Formula & Space group & Theory & Heat of formation [eV per atom] & measured \\
\hline
LaPd2Be3 & P6/mmm & r2SCAN & -0.38 & - \\
HfRu$_3$B & Pm$\bar{3}$m & PBE & -0.47 & - \\
MgMn2As2 & Cm & r2SCAN & -0.46 & - \\
manganese(II) oxide & Pa$\bar{3}$ & r²SCAN+U & -1.87 & MnO (Fm-3m): formation enthalpy -96 kcal/mol, or -2.08 eV/atom (298 K) \\
Tl$_2$Co$_3$O$_3$(SO$_4$)$_2$ & P321 & r2SCAN & -1.29 & - \\
Cs$_2$GaSnBr$_6$ & R3m & r²SCAN+rVV10 & -1.34 & - \\
AgCd2F6 & C2/m & r2SCAN & -2.09 & - \\
Tl$_4$Cu$_2$Fe$_4$O$_9$ & P$\bar{1}$ & r²SCAN+rVV10 & -1.20 & - \\
SrO2 & I4/mmm & HSE06 & -1.90 & formation enthalpy -633.6 kJ/mol (298 K, Kubaschewski thermochemical tables) \\
Ba4AgAsTe2 & I4/mmm & r2SCAN & -1.44 & - \\
SrIn$_2$Po$_4$ & Cccm & r2SCAN & -0.72 & - \\
thorium nitride fluoride & P6$_3$mc & HSE06 & -2.94 & - \\
Cs2Cd3SnAs4 & Ibam & r²SCAN+rVV10 & -0.45 & - \\
MoFeP$_2$ & P6$_3$/mmc & r2SCAN & -0.54 & - \\
B3 zinc oxide & - & r2SCAN & -1.63 & ZnO (wurtzite, P63mc): formation enthalpy -83.17 kcal/mol \\
calcium orthostannate & Pbam & PBE & -2.47 & - \\